DFT results

Within GGA-PBEsol, CoRhAs₂ [Pmn2₁, #31] is found to have a calculated energy band gap of 0.0 eV.
γ-InSe [R3m, #160] ([112̄0] axis strained uniaxially by -0.8%) was studied in r2SCANh, where its calculated energy band gap equals 1.3 eV. In the lab, unstrained InSe (R3m) shows a band gap of 1.26 eV (300 K, Photoluminescence).
HfZrTi₂S₈ [P3m1, #156] ([112̄0] axis strained uniaxially by -2%) was studied in revTPSS, where its calculated energy band gap equals 0.3 eV.
Within HSE, NiAuCu2 [R3m] is found to have a calculated energy band gap of 0.0 eV.
Within GGA-PBEsol, LaIrNi [Imma, #74] is found to have a calculated energy band gap of 0.0 eV.
Within r2SCAN0, ScInCaSe₃ [Cmcm, #63] is found to have a calculated energy band gap of 2.6 eV.
ZrRhPtAu [Pmmm, #47] was studied in vdW-DF-cx, where its calculated energy band gap equals 0.0 eV.
Cu2CdSiSe4 [Pmn21] (+6.75% shear strain between [100] and [001]) was studied in GGA-PBEsol, where its calculated energy band gap equals 0.3 eV.
Within vdW-DF2, TlScF₆ [R3̄, #148] is found to have a calculated energy band gap of 3.1 eV.
Cu2MgSiSe2Te2 [Fmm2] was studied in HSE, where its calculated energy band gap equals 1.5 eV.
Within HSE, ordered Sn₀.₁₂₅Si₀.₃₇₅Ge₀.₅ [R3m, #160] is found to have a calculated energy band gap of 0.5 eV.
La2GdAl3Te6 [P1] was studied in GGA-PBEsol (remark: doubtful: the gap is so narrow that the bands may be crossed or inverted), where its calculated energy band gap equals 0.1 eV.
Within DFT-LDA, In2Ga2AsP3 [P3m1] (remark: doubtful: the gap is so narrow that the bands may be crossed or inverted) is found to have a calculated energy band gap of 0.1 eV.
CsKPdCl₄ [Pmmm, #47] was studied in WC, where its calculated energy band gap equals 1.6 eV.
Hg₂C₂P₃N [P2₁, #4] was studied in HSE, where its calculated energy band gap equals 1.7 eV.
Within HISS, ordered Sn₀.₀₆₂₅Ge₀.₇₅Si₀.₁₈₇₅ [P3m1, #156] is found to have a calculated energy band gap of 0.5 eV.
NbVWSi6 [Fmm2] was studied in HSE12s, where its calculated energy band gap equals 0.0 eV.
Ru₄Zn₂AlGe [P4/mmm, #123] was studied in GGA-PBEsol, where its calculated energy band gap equals 0.0 eV.
Within DFT-LDA, Sr₂CdO₃ [Immm, #71] is found to have a calculated energy band gap of 2.0 eV.
Within HSE, Ba₂ScZrO₆ [C2/m, #12] (keeping the Ba₂YZrO₆ lattice) is found to have a calculated energy band gap of 0.0 eV.
Within WC, BaSe₂ [I4/mcm, #140] (keeping the CaSe₂ lattice) is found to have a calculated energy band gap of 0.7 eV.
Within HSE, Ca₂PtAuP₂ [P6̄m2, #187] ((001) biaxial strain, ε = +4.5%) is found to have a calculated energy band gap of 0.0 eV.
Cd₂Hg₃S₃Se₂ [Imm2, #44] ((001) plane strained biaxially by +2.4%, remaining dimensions unchanged) was studied in SCAN+rVV10, where its calculated energy band gap equals 0.0 eV.
Within r²SCAN, Ti₃GeO₈ [C2/m, #12] is found to have a calculated energy band gap of 1.9 eV.